Simulation summary

Compound & Symmetry & System & measured & Theory & Remark & Result \\
\hline
CuGa2GeN4 & P-6m2 & - & - & PET-MAD-S 1.6 (machine-learned potential) & without LO-TO splitting & highest zone-center phonon frequency 716 cm-1 \\
NaLiNb$_2$O$_6$ & R3, #146 & strained +1.5% in shear between [0001] and [1$\bar{1}$00] & - & PBE & - & hole mass (harmonic mean over directions) 3.053 m_e; energy relative to the unstrained cell 0.250 meV/atom; shear stress 0.453 GPa \\
Ta$_2$O$_5$ & Cm, #8 & strained +3% in shear between [010] and [001] & - & PBEsol & - & mean electron effective mass 2.54 m_e \\
Ga$_4$SbP$_3$As$_2$ & Cm, #8 & - & - & PBE & doubtful: it includes the strain energy of another functional's geometry & formation energy -0.2 eV/atom \\
SiCO$_4$ & C222$_1$, #20 & at a pressure of 5 GPa & - & PBE & - & calculated band gap 6.6 eV \\
delta-WN & P$\bar{6}$m2, #187 & - & volume 10.23 Å³/atom (diffraction) & LDA & - & volume 10 Å³/atom \\
Mg$_{15}$Eu$_4$Cu$_4$Al & Cmmm, #65 & - & - & PBE+U & - & volume 24 Å³/atom \\
PtS$_2$ & P$\bar{3}$m1, #164 & +2% (0001) biaxial strain & - & PBE+D3(BJ) & - & energy relative to the unstrained cell 10.06 meV/atom; mean in-plane stress, positive in tension 4.751 GPa \\
LiLa2RuO6 & P21/c & -2.25% biaxial strain in the (010) plane, other dimensions held & - & vdW-DF2 & doubtful: the gap is so narrow that the bands may be inverted & mean electron effective mass 1.41 m_e \\
Ag$_2$In & P6$_3$/mmc, #194 & cell parameters taken from Cu$_2$In & - & PBE & - & calculated band gap 0.0 eV \\
Ta2Mo2CN3 & C2/m & - & - & PBEsol & - & density 12.35 g/cm³; mean distance to the nearest neighbour 2.153 Å; lattice constant a 12.05 Å; lattice constant b 2.948 Å; lattice constant c 5.054 Å; β of the conventional cell 114.4 ° \\
orthorhombic tridymite (SiO$_2$) & C222$_1$, #20 & -0.75% (001) biaxial strain & unstrained SiO2 (phase not stated): band gap 9.0 eV (indirect) & revPBE & - & calculated band gap 6.4 eV \\
TaMo$_3$N$_4$ & P2/m, #10 & [001] axis strained uniaxially by +0.75% & - & r2SCAN & - & volume 10 Å³/atom \\
Sn2CSe6 & C222 & at 6 GPa & - & PBEsol & - & longest distance from Se to its first shell of neighbours 2.521 Å; change in volume -15.16 % \\
CdHgSSe & P3m1, #156 & - & - & Stillinger-Weber (force field) & - & bulk modulus 58 GPa \\
Ba$_2$SbNbS$_6$ & P$\bar{3}$m1, #164 & - & - & PBEsol & - & density 4.380 g/cm³; mean distance to the nearest neighbour 2.648 Å; lattice constant a 6.760 Å; lattice constant c 6.530 Å; mean distance from the S site to its 2 nearest neighbours 2.563 Å \\
cuprite Cu$_2$O & - & [110] axis strained uniaxially by +3% & - & MACE-MPA-0 (machine-learned potential) & - & lowest optical phonon at the zone centre (negative if imaginary) 52.05 cm⁻¹ \\
Ag$_2$InScO$_4$ & P$\bar{3}$m1, #164 & +1% (0001) biaxial strain & - & PET-MAD-S 1.6 (machine-learned potential) & - & volume 14 Å³/atom \\
Zr$_4$Co$_7$Ge$_6$ & Im$\bar{3}$m, #229 & [001] axis strained uniaxially by +1% & - & LDA & - & density of states within about 0.4 eV of the Fermi level 0.561 states/eV per atom \\
ScInO3 & R32 & - & - & r2SCAN & - & hole mass (harmonic mean over directions) 1.420 m_e \\
CsCuSe$_2$ & Cmcm, #63 & - & - & LDA & - & formation energy -0.5 eV/atom \\
cubic KCoF$_3$ & - & - & density 3.821 g/cm³ (cubic perovskite, 298 K, X-ray density), a = 4.069 Å (perovskite) & PBE & - & density 3.737 g/cm³; mean distance to the nearest neighbour 2.219 Å; lattice constant a 4.099 Å; mean distance from the Co site to its 6 nearest neighbours 2.050 Å \\
rock-salt GeSe & Fm-3m & - & - & rev-vdW-DF2 & - & shear modulus (Hill average) 44.27 GPa; Young's modulus (Hill average) 106.4 GPa; elastic constant C11 167.9 GPa; elastic constant C12 5.31 GPa; elastic constant C44 28.75 GPa; Poisson's ratio (Hill average) 0.202 \\
HfZrO$_4$ & C2/m, #12 & cell parameters taken from HfTiO$_4$ & - & PBE & doubtful & mean electron effective mass 1.63 m_e \\
B82 Ni$_2$In & - & at a pressure of 8 GPa & Ni2In (P63/mmc) at ambient pressure: a = 4.265, c = 5.163 Å (diffraction) & PBE & - & lattice constant a 4.249 Å; lattice constant c 5.155 Å; density 9.568 g/cm³; mean distance to the nearest neighbour 2.495 Å; shortest distance from In to its first shell of neighbours 2.453 Å; longest distance from In to its first shell of neighbours 2.771 Å \\
KLaHf$_2$O$_6$ & Pmm2, #25 & - & - & r2SCAN & doubtful & hole mass (harmonic mean over directions) 1.826 m_e \\
BaIn2 & P4/nmm & -3% uniaxial strain along [110] & - & PBEsol & without LO-TO splitting & highest zone-center phonon frequency 133 cm-1 \\
SnBi$_2$Se$_2$Te$_2$ & - & 2D slab & - & rVV10 & doubtful: the gap is so narrow that the bands may be crossed or inverted & calculated smallest direct gap 0.431 eV \\
ZrH & P42/mmc & on the lattice of TiH & - & LDA & - & density of states within about 0.2 eV of the Fermi level 0.462 states/eV per atom; mean Fermi velocity 4.490 10⁵ m/s \\
La$_5$Si$_3$ & P6$_3$/mcm, #193 & - & - & PBE & - & density of states within about 0.4 eV of the Fermi level 1.058 states/eV per atom \\
Hf$_3$ZrSe$_7$Te & - & 2D slab, isotropic in-plane strain of +2.4% & - & PBE & - & calculated smallest direct gap 0.308 eV \\
WBiI & P$\bar{6}$m2, #187 & - & - & LDA (VWN) & - & density of states within about 0.2 eV of the Fermi level 0.959 states/eV per atom \\